First-principles data

## orthorhombic Nb4CoNi5Al2 (Amm2)
r²SCAN results
formation energy per atom: -0.3 eV per atom

## orthorhombic CsAc2F7 (100) (Cmmm), 3.9 Å film
PET-MAD-S 1.6 (machine-learned potential) results
surface formation energy: 0.5 J/m²

## tetragonal VMn2Zn (P4/mmm)
GGA-PBEsol results
remark: doubtful
elastic stiffness constant C12: 121.3 GPa
elastic stiffness constant C13: 118.2 GPa
elastic stiffness constant C33: 257.1 GPa
elastic stiffness constant C44: 99.88 GPa
highest spin moment of any atom: 1.880 Bohr magnetons
isotropic Poisson ratio (VRH): 0.269

## tetragonal Y2Sc2CSn2 (100) (I4/mmm), 11.2 Å film
mTASK results
calculated E_gap: 0.0 eV

## ZrS2Br2, Cl at the Br position in a sheet, 3.57% Cl
HSE results
calculated width of the largest electronic gap close to E_F: 2.519 eV
calculated occupied-unoccupied gap: 2.519 eV

## tetragonal Ag2GaBO4 (I-4)
TASK results
electron band mass: 0.34 mₑ

## monoclinic AgGaOS (P21/c)
HSE results
calculated E_gap: 1.8 eV

## ScSiSe3 (R-3)
MACE-MPA-0+D3(BJ) (machine-learned potential) results
K_0: 35 GPa

## cubic LiZrCoGe (F-43m)
HSE results
calculated width of the largest electronic gap close to E_F: 1.716 eV
calculated occupied-unoccupied gap: 1.716 eV

## orthorhombic CaPd2Sb (001) (Pnma), 9.1 Å film
HISS results
work function Φ: 4.1 eV

## monoclinic ordered Ga0.625Al0.375P0.75As0.25 (Cm), Zn at the Al position (next to 3 As and 1 P), 1 in 6
TM results
remark: doubtful: it includes the strain energy of another functional's geometry
ΔE_sub: 1.2 eV

## tetragonal TiAu4 (I4/m), Hf at the Au position, 6.25% Hf
HSE results
electronic density of states near the Fermi level (within about 0.4 eV): 0.448 states/eV per atom

## tetragonal AlP (P42/mnm), Se at the P position, 1 in 32
HSE results
remark: doubtful
ΔE_sub: 0.8 eV

## tetragonal PuOCl (100) (P4/nmm), 7.9 Å film
r²SCAN results
ionization potential: 3.1 eV

## tetragonal ordered Cd0.25Hg0.25Zn0.5S (I-4), neutral Cd vacancy defect, 32-atom cell
r²SCAN results
average nearest-neighbor outward relaxation at the defect site: -0.062 Å
maximum host-atom displacement: 0.166 Å

## tetragonal YRh3P (I4mm)
r²SCAN results
formation energy per atom: -1.0 eV per atom

## 4H-SiC (P63mc), Ni substituting for Si (site 1 of 2), 25% Ni
r²SCAN results
unit-cell edge length a: 3.068 Å
c: 10.15 Å
average distance from the impurity site to the 4 nearest atoms: 1.912 Å
volumetric strain based on volume per atom: 0.220 %

## tetragonal Fe2B (I4/mcm), Ir at the Fe position, 1 in 16
GGA-PBEsol results
unit-cell edge length a: 5.020 Å
c: 4.196 Å
average distance from the impurity site to the 15 nearest atoms: 2.508 Å
volumetric strain based on volume per atom: 2.438 %

## monoclinic Ga2Al2B2AsP5 (C2)
HSE results
density ρ: 3.511 g/cm³
average nearest-neighbor distance: 2.209 Å
unit-cell edge length a: 5.122 Å
unit-cell edge length b: 16.04 Å
c: 5.122 Å
lattice parameter β (conventional cell): 90.26 °

## hexagonal LaNiP (P63/mmc), Zn at the Ni position, 1 in 12
GGA-PBEsol results
electronic density of states near the Fermi level (within about 0.4 eV): 0.605 states/eV per atom

## rhombohedral ZrS2 (R-3m)
LDA results
calculated min. direct gap: 1.540 eV

## Si4GeSn3 (Amm2), neutral Ge vacancy, 32-atom cell, from the pure elements
HSE results
remark: doubtful: it includes the strain energy of another functional's geometry
ΔE_f: 1.9 eV

## monoclinic Mg3Ga2GeO8 (Cm), neutral O vacancy defect (site 4 of 8), 28-atom cell, from the pure elements
HSE results
remark: doubtful: it includes the strain energy of another functional's geometry
ΔE_f: 5.9 eV

## rhombohedral Ti3NiS6 (R-3)
r²SCAN results
electronic density of states near the Fermi level (within about 0.2 eV): 0.347 states/eV per atom

## monoclinic CdS (Cm), Hg at the Cd position (site 6 of 6), 1 in 18
r²SCAN+rVV10 results
ΔE_sub: 1.2 eV

## trigonal Hf2TiSe3Te3 (P3m1), neutral Te vacancy defect (site 3 of 3), 36-atom cell
rVV10 results
electronic density of states near the Fermi level (within about 0.4 eV): 0.454 states/eV per atom

## alpha-La2W2O9
GGA-PBEsol results
unit-cell edge length a: 6.986 Å
unit-cell edge length b: 7.243 Å
c: 7.306 Å
experiment: a = 7.249, b = 7.288, c = 7.043 Å (neutron powder diffraction, on the paper's own axes)

## rhombohedral ordered In0.75Ga0.25P0.25Sb0.75 (11-20) (R3m), 11.1 Å film
GGA-PBEsol results
ionization potential: 4.7 eV

## hexagonal PdNi5 (P-62m)
GGA-PBEsol results
electronic density of states near the Fermi level (within about 0.2 eV): 1.958 states/eV per atom
spin polarisation of the electronic states near the Fermi level: -83.74 %
polycrystalline shear modulus in the Voigt-Reuss-Hill approximation: 73.84 GPa
Hill Young's modulus E_H: 199.2 GPa
elastic stiffness constant C11: 332.7 GPa
elastic stiffness constant C12: 172.7 GPa

## orthorhombic TaIr (Pmma), Pb at the Ir position (site 2 of 2), 1 in 12
PET-OMat-S (machine-learned potential) results
ΔE_sub: 3.2 eV

## A15 V3Au (Pm-3n), Ti at the Au position, 1 in 8
HSE results
ΔE_sub: -0.6 eV

## anti-post-perovskite V3PN (110), 8.8 Å film
r²SCAN results
average nearest-neighbor distance: 2.010 Å
height difference between the highest and lowest nuclei in the film: 7.934 Å
shortest nearest-neighbor distance: 1.876 Å